DFT results

Crystal & Space group & Theory & Result & experiment \\
\hline
thortveitite (scandium disilicate) & - & hybrid DFT (HSE06) & κL along a at 300 K (HSE06, BTE) 10.63 W/m·K; lattice contribution to the thermal conductivity along b at 300 K (Boltzmann transport, HSE06 hybrid functional) 10.06 W/m·K; lattice part of the thermal conductivity parallel to c at 300 K (Boltzmann transport theory, HSE06 hybrid DFT) 11.49 W/m·K; Λ at κ_cum/κL = 0.5 (HSE06 phonon BTE, 300 K) 54.9 nm; isotopically pure mean κL at 300 K (HSE06, BTE) 10.76 W/m·K; Γ_4ph/Γ_total of heat-carrying modes (300 K, BTE, HSE06) 11.5 % & thermal conductivity 9.3 W/(m K) (polycrystal, 295 K, steady-state thermoreflectance) \\
GeSe2 & Fdd2 & Boltzmann equation in r2SCAN+rVV10 & proportion of κL due to wave-like phonon tunnelling at 300 K (Boltzmann equation, r2SCAN) 32.11 %; max-to-min anisotropy ratio of the phonon thermal conductivity at 300 K from r²SCAN BTE calculations 2.33; lattice thermal conductivity along the least conductive direction at 300 K (BTE, r2SCAN) 0.25 W/m·K; average relative linewidth ⟨Γ/ω⟩ at 300 K from the r2SCAN phonon Boltzmann equation 3.82 %; average lattice thermal conductivity at 300 K from the Boltzmann transport equation with r2SCAN 0.45 W/m·K & - \\
Sn2P2S6 & P21/c & hybrid DFT (HSE06) & theoretical Eg (direct) 2.40 eV & - \\
wurtzite-stannite copper zinc germanium sulfide & Pmn2_1, #31 & r2SCANh & net magnetization 0.00 Bohr magnetons per atom & - \\